compound & space group & system & method & remark & result & measured \\
\hline
intermetallic MnMo$_{7}$ & No. 123 & -0.8% biaxial strain in the (100) plane & DFT-PBEsol & - & V/N 15 A^3/atom & - \\
strontium zinc silicide Sr$_{3}$Zn$_{4}$Si$_{2}$ & No. 12 & +2.25% biaxial strain in the (001) plane & DFT-r2SCAN & - & electronic density of states near the Fermi level (within about 0.2 eV) 0.432 states/eV per atom; total energy per atom referenced to zero strain 7.308 meV/atom; half-trace of the in-plane stress tensor (compression negative) 2.248 GPa & - \\
ordered Cd$_{0.8}$Zn$_{0.2}$O & No. 79 & - & MACE-MPA-0 (machine-learned potential) & - & V/N 13 A^3/atom & - \\
tin phosphide Sn$_{4}$P$_{5}$ & No. 12 & - & SevenNet-l3i5 (machine-learned potential) & doubtful: it relaxed to a cell whose proportions differ from the given one's by over 8% & shear modulus (VRH average) 19.95 GPa; Young's modulus (Voigt–Reuss–Hill average) 52.46 GPa; isotropic Poisson ratio (VRH) 0.315; longitudinal sound speed in the polycrystalline material 3.880 km s⁻¹; polycrystalline shear wave velocity 2.017 km s⁻¹; Θ$_{D}$ (elastic) 234.0 K & - \\
scandium bismuth selenide Sc$_{5}$Bi$_{4}$Se & No. 71 & - & DFT-PBEsol & - & formation energy from the elements -0.9 eV atom⁻¹ & - \\
intermetallic Ni$_{3}$In & No. 221 & +3.6% shear strain between [110] and [001] & PBEsol+DMFT & - & calculated band gap 0.0 eV & unstrained Ni3In (P63/mmc): band gap = 0 eV (a metal, no gap) \\
intermetallic Hf$_{7}$Ni$_{6}$ & No. 166 & on the lattice of Ti7Ni6 & DFT-r2SCAN & - & electronic density of states near the Fermi level (within about 0.4 eV) 0.797 states/eV per atom & - \\
intermetallic HfPtAu$_{7}$ & No. 44 & - & DFT-PBEsol & - & lowest optical phonon frequency at Γ (imaginary shown as negative) 63.73 cm^-1 & - \\